Computed values

Task: estimate the DFT-PBEsol result for Ra2SrCaBr8 (space group C2/m) (+3% uniaxial strain along [010]).
Answer: volume 35 Å³/atom

Task: estimate the mBEEF result for Fe2SnGe (space group Fm-3m).
Answer: volume 13 Å³/atom

Task: estimate the HISS result for Ba₂Ca₆Zn₃Ag (space group #107).
Answer: volume 35 Å³/atom

Q: What does DFT (r2SCAN) give for BaSrSn₂N₄ (space group #82)?
A: The volume is 18 Å³/atom.

Q: What does MACE-MPA-0 (machine-learned potential) give for V2RhC (space group P63/mmc)?
A: The volume is 12 Å³/atom.

Task: estimate the PET-MAD-S 1.6 (machine-learned potential) result for AlB₃As₄ (space group #160) (under 5 GPa pressure).
Answer: volume 15 Å³/atom

Task: estimate the DFT-PBEsol result for Zn₂Hf₂SO₅ (space group #1).
Answer: volume 13 Å³/atom

Task: estimate the HISS result for Zn₂GaAl (space group #12) (under 12 GPa pressure).
Answer: volume 14 Å³/atom

Q: What does rev-vdW-DF2 give for Au2ZnSiTe4 (space group I-42m)?
A: The volume is 30 Å³/atom.

Q: What does DFT-PBEsol give for CdInPS (space group #160)?
A: The volume is 25 Å³/atom.

When unstrained Al4CO4 (Cmc21) is measured, the volume is 12.46 Å³/atom (diffraction).
Task: estimate the hybrid DFT (HSE06) result for Al₄CO₄ (space group #36) ([001] axis strained uniaxially by +2.25%).
Answer: volume 13 Å³/atom

Q: What does GFN1-xTB (tight binding) give for In₄PAs₃ (space group #38)?
A: The volume is 28 Å³/atom.

Task: estimate the DFT-PBEsol result for Cs₂CuAuBr₆ (space group #139).
Answer: volume 31 Å³/atom

Task: estimate the DFT-PBEsol result for CsCd4P3 (space group P4/mmm).
Answer: volume 25 Å³/atom

Measurements on Al2O3 (R-3c) find a volume of 8.50 Å³/atom (diffraction).
Q: What does LAK give for Al₂O₃ (space group #148)?
A: The volume is 9 Å³/atom.

Q: What does r2SCAN+D3(BJ)-ATM give for AgCd₂InS₄ (space group #121) (biaxial ε_∥ = -4.5%, (001) plane)?
A: The volume is 24 Å³/atom.

Q: What does MACE-MPA-0 (machine-learned potential) give for Al₄GeO₈ (space group #12) ([100] axis strained uniaxially by -2%)?
A: The volume is 10 Å³/atom.

Experimentally, NbS (P-6m2) has a volume of 15.55 Å³/atom (diffraction).
Q: What does MS-PBEl give for NbS (space group #63)?
A: The volume is 15 Å³/atom.

When LuCuSi (P63/mmc) is measured, the volume is 17.33 Å³/atom (diffraction).
Task: estimate the BEEF-vdW result for LuCuSi (space group #194).
Answer: volume 18 Å³/atom

Task: estimate the PET-MAD-S 1.6+D3(BJ) (machine-learned potential) result for CdI2-type PtO₂.
Answer: volume 11 Å³/atom

Q: What does DFT (r2SCAN) give for Mg₃Zr (space group #123)?
A: The volume is 22 Å³/atom.

Q: What does r2SCAN+rVV10 give for InGeGaTe3 (space group C2)?
A: The volume is 27 Å³/atom.

Q: What does DFT (LDA) give for ZrCoNiZn (space group #216) ([111] axis strained uniaxially by -0.5%)?
A: The volume is 13 Å³/atom.

Task: estimate the MACE-MPA-0 (machine-learned potential) result for Ba₄NaCuO₆ (space group #12).
Answer: volume 18 Å³/atom